tetragonal CaTeSe2 (space group P4mm) by DFT-HSE06 => mean atomic volume 27 Å3/atom
tetragonal Ga4Cu2VZr (space group P4mm) by PET-OMat-S (machine-learned potential) => mean atomic volume 16 Å3/atom
rhombohedral InHfS2 (space group R-3m) by MS1 => mean atomic volume 25 Å3/atom
tetragonal Al2NiRu (space group P4/mmm) by DFT-HSE06 => mean atomic volume 13 Å3/atom
trigonal Pt3NiO8 (space group P-3m1), +2.25% biaxial strain in the (0001) plane by r2SCAN+rVV10 => mean atomic volume 11 Å3/atom
La2Fe2O3S2 (space group I4/mmm), -1.2% uniaxial strain along [110] by DFT-r2SCAN => mean atomic volume 16 Å3/atom
tetragonal NiCo2Mo (space group I4/mmm) by DFT-PBEsol => mean atomic volume 11 Å3/atom
C20H20S2 (space group P-1), at 2 GPa by HSE06+D3 => mean atomic volume 8 Å3/atom; vs measured: C20H20S2 (P-1) at ambient pressure: volume = 10.03 Å³/atom (300 K, diffraction)